Calculated properties

[DFT (LDA)] orthorhombic chromium monoboride: average volume per atom = 8 Å³/atom [measured: volume = 8.50 Å³/atom (diffraction)]
[PBEsol+D3(BJ)] AgNCO (space group P21/m): calculated bandgap energy = 1.5 eV
[DFT-r2SCAN] HfLi2BaSe4 (space group I-42m, No. 121): calculated direct gap Eg,dir = 2.949 eV
[PBE0+SOC] BaPdO3 (space group P63/mmc): calculated direct gap Eg,dir = 4.185 eV
[BLYP] Cs3CrO8 (space group I-42m) (remark: doubtful: it includes the strain energy of another functional's geometry): formation enthalpy = -1.2 eV atom⁻¹
[DFT-r2SCAN] GaAlCu3NiHf2 (space group P3m1, No. 156), biaxial ε∥ = +1.5%, (0001) plane: εzz (z normal to the (0001) plane) = -0.895 %
[DFT-HSE06] YTeS (space group Cm, No. 8): mean first-shell distance at the Te site = 2.976 Å
[DFT-r2SCAN] Al3Ga4P6As (space group R3m, No. 160), biaxial ε∥ = -0.5%, (10-10) plane (remark: doubtful): electron effective mass m* = 0.37 mₑ
[LAK] InSc2SbO6 (space group R3, No. 146) (remark: doubtful: it includes the strain energy of another functional's geometry): formation enthalpy = -2.7 eV atom⁻¹
[r2SCAN+D3(BJ)] C16H4F6P2Se2 (space group P-1, No. 2): formation enthalpy = -0.3 eV atom⁻¹
[DFT-HSE06] NaAs3O4Br2 (space group Amm2), on the lattice of NaSb3O4Br2: mean NN distance = 2.284 Å, average of the 4 shortest interatomic distances from the As site = 2.040 Å
[DFT-HSE06] GaAgSTe (space group Ima2, No. 46), at p = 4.5 GPa: mean NN distance = 2.488 Å, average of the 4 shortest interatomic distances from the Ag site = 2.813 Å
[optB86b-vdW] Co2Rh3 (space group R-3m, No. 166): electronic density of states near the Fermi level (within about 0.2 eV) = 1.412 states/eV per atom, spin polarisation in the vicinity of the Fermi level = -13.86 %, maximum site-projected spin moment = 1.710 μB
[DFT-PBEsol] SbNO (space group I212121): bulk modulus = 21 GPa
[LAK] B2 ruthenium aluminide, sheared by +1.5% between the [001] and [110] axes: calculated bandgap energy = 0.0 eV [measured: unstrained RuAl (Pm-3m): band gap = 0 eV (metallic, no gap)]
[mBJ] BeTe (space group F-43m), -0.8% biaxial strain in the (111) plane: hole effective mass (harmonic mean over directions) = 0.327 mₑ
[DFT-r2SCAN] Pt2Si (space group I4/mmm): formation enthalpy = -0.8 eV atom⁻¹ [measured: formation enthalpy = -190 kJ/mol (298.15 K, calorimetry)]
[rVV10] C7H3ClN2O2 (space group P-1), at 1.5 GPa (remark: doubtful): hole effective mass (harmonic mean over directions) = 3.154 mₑ
[DFT-HSE06] Ta3BC3 (space group Imm2, No. 44): calculated bandgap energy = 0.0 eV
[DFT (LDA)] HgNa (space group Pm-3m, No. 221) (remark: doubtful: it includes the strain energy of another functional's geometry): formation enthalpy = -0.3 eV atom⁻¹ [measured: HgNa (phase not stated): formation enthalpy = -11.3 kcal/mol (298 K)]
[TM] Al3LaMg4 (space group P4/mmm, No. 123), biaxial ε∥ = -1%, (100) plane: average volume per atom = 23 Å³/atom
[r2SCAN-L] Sn2Cu2Ca (space group P4/nmm, No. 129): electronic density of states near the Fermi level (within about 0.2 eV) = 0.408 states/eV per atom, relative energy vs. the C2/m polymorph = 31.07 meV atom⁻¹
[DFT-PBEsol] SnCuPd2 (space group P4/mmm, No. 123), at p = 2 GPa: frequency of the lowest Γ-point optical mode (negative values denote imaginary frequencies) = 104.6 cm-1
[optPBE-vdW] Ni4PdCo2Pt (space group P-4m2, No. 115) (remark: doubtful: it includes the strain energy of another functional's geometry): formation enthalpy = 0.0 eV atom⁻¹